First-principles data

r²SCAN+rVV10 gives ZrTaF6 in I4/mmm a volume of 17.7 Å³/atom.
GFN1-xTB (tight binding) gives B20 CoSi in P213 a volume of 11.5 Å³/atom.
vdW-DF-cx predicts that Ca2Si2Se3Te3 in Cm (remark: doubtful: it includes the strain energy of another functional's geometry) has a formation energy of -0.62 eV/atom.
DFT-PBEsol gives Mo9PtNiCu in P4mm a density of states within about 0.4 eV of the Fermi level of 0.770 states/eV per atom.
DFT-r2SCAN predicts that cubic tantalum mononitride has a density of states within about 0.2 eV of the Fermi level of 0.401 states/eV per atom.
SevenNet-l3i5 (machine-learned potential) gives HfTaNbN3 in I4mm (remark: doubtful: it relaxed to a cell whose proportions differ from the given one's by over 8%) a shear modulus (Hill average) of 100.3 GPa, a Young's modulus (Hill average) of 258.7 GPa, an elastic constant C11 of 425.6 GPa, an elastic constant C12 of 237.5 GPa, an elastic constant C13 of 120.4 GPa and an elastic constant C33 of 211.6 GPa.
DFT-PBE predicts that WMoN2 in P-3m1 (-2% (0001) biaxial strain) (remark: doubtful: the k-mesh, or the interpolation on it, may be too coarse) has a density of states within about 0.2 eV of the Fermi level of 0.458 states/eV per atom.
DFT-PBE gives GeSi3O8 in C2/m (+1% [001] uniaxial strain) a mean electron effective mass of 0.42 m_e.
DFT-PBEsol predicts that Li4CdGeO4 in C2/m has a density of states within about 0.2 eV of the Fermi level of 0.203 states/eV per atom.
DFT-PBEsol gives CdHg2Zn2Te5 in Imm2 (+1.5% [100] uniaxial strain) an energy relative to the unstrained cell of 1.021 meV/atom and a uniaxial stress, positive in tension of 0.689 GPa.
DFT-r2SCAN predicts that NiHfNb2O8 in P2 has a largest spin moment on one atom of 1.700 μB.
EAM (force field) predicts that Fe2CoPt in Amm2 (-1.5% [001] uniaxial strain) has a volume of 11.9 Å³/atom.
DFT-PBE predicts that SnGe in F-43m has a shear modulus (Hill average) of 28.28 GPa, a Young's modulus (Hill average) of 70.18 GPa, an elastic constant C11 of 72.49 GPa, an elastic constant C12 of 31.50 GPa and an elastic constant C44 of 35.08 GPa.
DFT-PBE gives RuNiGe2 in P4/mmm (-1.5% (001) biaxial strain) (remark: without LO-TO splitting) a highest zone-center phonon frequency of 243 cm-1.
non-SCC DFTB (tight binding) gives SiO2 (silicon dioxide) in I4_1/amd (+4.5% (100) biaxial strain) a volume of 8.7 Å³/atom. In the lab, unstrained SiO2 (P3221) shows a volume of 12.54 Å³/atom (diffraction).
vdW-DF-cx predicts that L10 CoNi (remark: without LO-TO splitting) has a highest zone-center phonon frequency of 317 cm-1.